| Compound | Space group | Theory | Result | observed |
|---|---|---|---|---|
| iron gallium nitride Fe₃GaN | Pm-3m | DFT-r2SCAN | ρ_calc 8.270 g/cm^3; nearest-neighbor distance averaged over all atoms 2.001 Å; unit cell dimension a 3.695 Å; mean Fe-site bond distance (CN = 2) 1.848 Å | a = 3.797 Å (powder, X-ray diffraction) |
| Mo₂Ru₂CoIrSi₆ | Fmm2 | BEEF-vdW | density of states N(E) averaged over approximately E_F ± 0.4 eV 0.463 states/eV per atom; formation energy referenced to the Pmm2 phases of MoRuCoSi₃ and MoRuIrSi₃ -1.086 meV per atom | - |